Task: estimate the r2SCAN+rVV10 result for RbHgScF6 (No. 47).
Answer: mass per unit volume 4.30 g/cm³, signed distance to the hull of all other phases (positive above) 104 meV/atom and atomization energy per atom 4.31 eV per atom

Task: estimate the r2SCAN meta-GGA result for Gd2Co2Ru3Ga9 (No. 139).
Answer: formation energy -0.42 eV per atom

Q: What does r2SCAN meta-GGA give for LaScGe (I4/mmm)?
A: The largest atomic magnetic moment is 0.26 μ_B and the modulus of the electron spin polarization P(EF) is 61 %.

Task: estimate the HSE06 hybrid DFT result for AgAuSe (Pnma).
Answer: theoretical minimum direct energy gap 1.29 eV

Task: estimate the r2SCAN+rVV10 result for K2Ra2V3F12 (P3m1) (remark: the magnetic order is undecided).
Answer: net magnetization 0.16 Bohr magnetons per atom

Task: estimate the r2SCAN+rVV10 result for Cs2KAuF6 (I4/mmm).
Answer: theoretical energy gap 1.54 eV

Task: estimate the r2SCAN meta-GGA result for Na2YbCdSb2 (No. 26).
Answer: mean atomic volume 27.5 Å3/atom

Q: What does PBEsol, on the structure from r2SCAN give for KCdAu3(CN)6 (No. 149)?
A: The electronic dielectric constant calculated with PBEsol is 3.56.

Q: What does r2SCAN meta-GGA give for zirconium nitride chloride (ZrNCl) (No. 198)?
A: The r2SCAN high-frequency relative permittivity is 6.68.
When ZrNCl (R-3m) is measured, the electronic permittivity is 5 (in the basal plane, optical reflectivity).

Q: What does r2SCAN+rVV10 give for Rb5LiC36F6 (No. 6)?
A: The mass per unit volume is 2.83 g/cm³, the signed distance to the hull of all other phases (positive above) is 36 meV/atom and the atomization energy per atom is 6.72 eV per atom.

Q: What does r2SCAN meta-GGA give for NaCu4S4 (No. 164)?
A: The formation energy is -0.42 eV per atom.

Q: What does r2SCAN meta-GGA give for Ti8InPb (No. 83)?
A: The formation energy is -0.12 eV per atom.